Computed values

According to r2SCAN, YScC3N6 (Cm) (1 + 1 superlattice) has an average nearest-neighbor distance around Y (CN = 7) of 2.403 Å and an average nearest-neighbor distance around Sc (CN = 7) of 2.323 Å.
At the r2SCAN level, tetragonal Sc$_{2}$Rh$_{4}$Ni$_{2}$BC (P4/mmm) (superlattice period 2 + 2) shows an electronic DOS in a window of about ±0.4 eV centered on the Fermi energy of 0.420 states/eV per atom.
Experimentally, Fe3Pt (Pm-3m) has a volume of 14.49 Å³/atom (diffraction). At the PET-OMat-S (machine-learned potential) level, Fe3Pt (Pmmn) shows an average volume per atom of 11.6 Å3/atom.
According to r2SCAN-L, hexagonal ordered Zr$_{0.5}$Ti$_{0.5}$Te (P$\bar{6}$m2) (superlattice period 1 + 1) has an average volume per atom of 22.9 Å3/atom.